## CsO₄Rb₂Rh (space group #119)
vdW-DF2 results
calculated energy gap: 0.0 eV

## Cd₂HgSTe₄Zn₂ (space group #1)
HLE16 results
calculated energy gap: 1.3 eV

## tin(IV) oxide (space group #122)
r²SCAN+SOC results
calculated energy gap: 2.9 eV
measured: SnO2 (phase not stated): band gap 3.5 eV (approximate value, undoped n-type)

## AgHgKS₂ (space group #12), +3% biaxial strain parallel to (010)
DFT-r2SCAN results
calculated energy gap: 0.6 eV

## CMoW (space group #29), [001] axis strained uniaxially by +1.6%
DFT-PBEsol results
calculated energy gap: 0.0 eV

## Co₂Ge₄Ti₃ (space group #12)
DFT-HSE06 results
calculated energy gap: 0.0 eV

## CdInLiSeTe₂ (space group #1), P1-ordered, unlike-pair fraction 56%
evGW@r²SCAN results
calculated energy gap: 2.1 eV

## La3Au2 (space group R-3c)
DFT-HSE06 results
calculated energy gap: 0.0 eV

## monoclinic yttrium(III) oxide (space group #12)
MS-B86bl results
calculated energy gap: 4.4 eV
measured: Y2O3 (bixbyite, Ia-3): band gap 5.5 eV

## La₂O₄RbTl (space group #187)
LDA (VWN) results
calculated energy gap: 2.2 eV

## C₂H₆Hg (space group #14), +2.25% shear, axes [001] and [010]
DD-r²SCANH results
calculated energy gap: 6.8 eV

## CsICl6 (space group R-3), -1.5% biaxial strain in the (0001) plane
DFT-HSE06 results
calculated energy gap: 3.3 eV

## Al₂As₃In₂N (space group #25), [001] axis strained uniaxially by +2%
revTPSS results
calculated energy gap: 0.0 eV

## C₄₄H₃₄N₂S₆ (space group #2)
DFT (LDA) results
remark: doubtful: the gap is so narrow that the bands may be crossed or inverted
calculated energy gap: 0.1 eV

## ilmenite-type calcium metastannate, +2.25% shear, axes [1-100] and [11-20]
DFT-HSE06 results
calculated energy gap: 4.7 eV
measured: unstrained CaSnO3 (R-3): band gap 4.4 eV (powder, optical absorption)

## P₄Pb₂SiSn (space group #82)
DFT-r2SCAN results
calculated energy gap: 0.2 eV

## Se2S (space group P21), at 8 GPa
rev-vdW-DF2 results
calculated energy gap: 0.8 eV

## Hf3Si3N8 (space group C2)
evGW@r²SCAN results
calculated energy gap: 3.2 eV

## H₁₂NiTa₂ (space group #2)
PBEsol+DMFT results
calculated energy gap: 0.0 eV

## CaPtO3 (space group Cmcm)
DFT (LDA) results
calculated energy gap: 1.0 eV

## C14H14B2N2O12Pt (space group P-1), at 6 GPa
rVV10 results
remark: doubtful: the cell isn't fully relaxed
calculated energy gap: 1.1 eV

## AgF₆KZn₂ (space group #123)
rSCAN results
calculated energy gap: 3.0 eV

## Al₂O₆Te (space group #162)
PBEsol0 results
calculated energy gap: 4.5 eV

## CrSe₄Te₂W₂ (space group #156), at 8 gigapascals
HSE03 results
calculated energy gap: 0.9 eV

## ClGaS (space group #156)
HSE06+D3 results
calculated energy gap: 3.9 eV

## BiC₃LuN₆ (space group #146), +2% biaxial strain parallel to (0001)
DFT-r2SCAN results
calculated energy gap: 3.2 eV

## Al₅Cu₂NiRu₂ (space group #8)
MS-B86bl results
calculated energy gap: 0.0 eV

## SSe₂TeZn₄ (space group #8), [010] axis strained uniaxially by -1.2%
HSE06@PBE results
calculated energy gap: 1.7 eV

## IrLaPdSb₂ (space group #129), [001] axis strained uniaxially by -3%
DFT-r2SCAN results
calculated energy gap: 0.0 eV

## Hg₃PbTe₄ (space group #38), ordered, space group Imm2
DFT-PBEsol results
remark: doubtful: a label or description may not fit the structure that was computed
calculated energy gap: 0.0 eV

## Ag2HgSiSe3Te (space group Cm), -0.75% biaxial strain in the (010) plane
DFT-HSE06 results
calculated energy gap: 0.8 eV

## Ga₂MgN₄Si (space group #121)
DFT-HSE06 results
calculated energy gap: 4.2 eV